DFT results

TPSS predicts that cubic Be2C (space group Fm-3m, cubic) (-1.5% uniaxial strain along [111]) has a computed electronic band gap of 1.04 eV.
r2SCAN+rVV10 gives NbSSe (space group P-3m1) a computed electronic band gap of 0.00 eV.
HSE06@PBE predicts that Ga3PAs2 (space group P3m1) (at 2 GPa) has a computed electronic band gap of 1.32 eV.
In experiments on unstrained ReSSe (alloy, P-1), the optical gap is 1.39 eV (exciton peak in optical absorption). optB88-vdW gives hexagonal ReSSe (space group P6_3mc, hexagonal) (on the lattice of WSSe) a computed electronic band gap of 0.00 eV.